DFT results

| formula | space group | system | method | remark | result | experiment |
|---|---|---|---|---|---|---|
| Al2PAs | R3m | (11-20) surface, 17.8 Å thick | revPBE | doubtful: it includes the strain energy of another functional's geometry | specific surface energy 0.69 J/m² | - |
| Si5CGe4 | R3m | (11-20) surface, 7.5 Å film | PBEsol | - | workfunction 4.83 eV | - |
| cubic zirconium nitride | - | (001) surface, 18.2 Å thick | PBEsol | - | workfunction 2.34 eV | ZrN (Fm-3m): work function 3.9 eV |
| Sn2SiGeO8 | Immm | - | PBEsol | - | electron effective mass 0.22 m0 | - |
| lautite (CuAsS) | Pnma | Sb substituting for As, 1 in 8 | PBE | - | substitution energy 0.13 eV | - |
| perovskite cesium cadmium fluoride | - | substitutional oxygen impurity at the fluorine site, dopant: O, 16.7% | PBEsol | - | lattice constant a 4.462 angstrom; average of the 2 shortest interatomic distances from the doping site 2.187 angstrom; relative variation of the volume per atom -0.336 % | - |
| In2PSb | R-3m | - | SevenNet-l3i5 (machine-learned potential) | without LO-TO splitting | maximum zone-center phonon frequency (no LO-TO splitting) 157 cm⁻¹ | - |
| Ga2TeSe | P3m1 | - | r²SCAN | - | calculated lowest direct bandgap 0.747 eV | GaTe0.5Se0.5 (alloy, monoclinic, C2/m): band gap 1.8 eV (nanostructure, photoluminescence) |
| GaAlO3 | R3c | neutral Ga vacancy, 40-atom cell, from the pure elements | PET-OMat-S+D3(BJ) (machine-learned potential) | - | E_f 8.88 eV | - |
| InAl2N3 | P3m1 | neutral N vacancy (site 1 of 6), 36-atom cell | PBE0 | doubtful | net spin magnetization integrated over the cell 0.500 μB; maximum local spin moment 0.055 μB | - |
| Na2ClF | P4/mmm | - | MACE-MPA-0 (machine-learned potential) | - | bulk modulus B0 27 GPa | - |
| beta-ditantalum nitride | - | (10-10) surface, 9.1 Å thick | PBEsol | - | specific surface energy 3.18 J/m² | - |
| ZnPS3 | C2/m | sheet, 1 layer | r²SCAN+D3(BJ) | - | ⟨dNN⟩ 2.128 angstrom; thickness excluding van der Waals radii 3.197 angstrom; lattice constant a 5.937 angstrom | - |
| YScN2 | C2/m | (010) surface, 8.3 Å film | PBE | - | electron affinity 2.17 eV | - |
| W2SiGe3 | Amm2 | (010) surface, 9.4 Å thick | PBE | - | specific surface energy 1.75 J/m² | - |
| Sc2PtZn | Fm-3m | (110) surface, 4.6 Å thick | PBEsol | - | ⟨dNN⟩ 2.641 angstrom; geometric slab thickness excluding atomic radii 2.450 angstrom; smallest interatomic separation 2.592 angstrom | - |
| B20 RuGe | - | - | HSE06 | doubtful: the step to a band edge, which was taken from another method's bands, may not hold here | calculated electronic band gap 0.56 eV | band gap 0.15 eV (B20 cubic, ceramic, electrical resistivity) |
| Sb2Te3 (antimony telluride) | Pnma | neutral antimony-site vacancy (7-fold site), Te-rich limit, 40-atom supercell | PBEsol+D3(BJ) | doubtful: it includes the strain energy of another functional's geometry | E_f 2.07 eV | - |
| CoF3 (cobalt trifluoride) | R-3c | (10-10) surface, 7.4 Å thick | PBE | not the ground state | maximum local spin moment 2.951 μB; density of states N(E) averaged over approximately EF ± 0.2 eV 0.524 states/eV per atom; spin polarization ratio near the Fermi energy -52.84 % | - |
| Ga2PAs | C2 | neutral arsenic-site vacancy (site 3 of 3), 36 atoms per supercell, pure elements as reference | PET-OMat-S (machine-learned potential) | - | E_f 3.01 eV | - |
| C14 TaCo2 | P63/mmc | (10-10) surface, 8.1 Å film | EAM (force field) | - | specific surface energy 2.35 J/m² | - |
| Cs2CdF4 | I4/mmm | (001) surface, 7.4 Å thick | PBE | - | calculated electronic band gap 3.96 eV | - |
| In2BP2As | I-4m2 | neutral antisite arsenic on the boron sublattice, supercell of 30 atoms | r²SCAN | doubtful | density of states N(E) averaged over approximately EF ± 0.4 eV 0.221 states/eV per atom | - |
| Sn3Ge2 | Cm | - | PBEsol | - | cell volume per atom 29.8 Å³/atom | - |
| PdNiSi2 | P21 | - | MACE-MPA-0 (machine-learned potential) | - | enthalpy of formation -0.39 eV/atom | - |
| rhombohedral lithium niobate | R3c | (11-20) surface, 7.6 Å thick | PBE | - | electron affinity 4.56 eV | LiNbO3 (R3c): electron affinity 1.5 eV |
| MoN | P63/mmc | - | LDA | - | lattice constant a 2.816 angstrom; lattice parameter c 11.24 angstrom | - |
| ZrSn2GeSi2N8 | Pm | - | LDA | - | cell volume per atom 13.2 Å³/atom | - |
| HfZrC2 | P4/mmm | (110) surface, 7.0 Å thick | PBE | doubtful: it includes the strain energy of another functional's geometry | specific surface energy 1.69 J/m² | - |
| NiSi (nickel monosilicide) | Pmmn | substitutional zinc impurity at the nickel site, +0.75% equibiaxial strain parallel to (001), Zn doping level 25% | PBE | - | lattice constant a 3.055 angstrom; b-axis lattice constant 3.296 angstrom; lattice parameter c 4.835 angstrom; average of the 10 shortest interatomic distances from the doping site 2.556 angstrom; relative variation of the volume per atom 2.880 % | - |
| AlN (aluminum nitride) | - | (10-10) surface slab, ~14 Å thick, outermost Al replaced by Ga | PBE | - | ⟨dNN⟩ 1.873 angstrom; thickness excluding van der Waals radii 11.73 angstrom; substituent–host nearest-neighbor distance in the film 1.817 angstrom | - |
| In2BAs3 | P3m1 | (0001) biaxial strain ε∥ = +3%, ordered-cell indexing | PBE | - | density of states N(E) averaged over approximately EF ± 0.4 eV 0.087 states/eV per atom | - |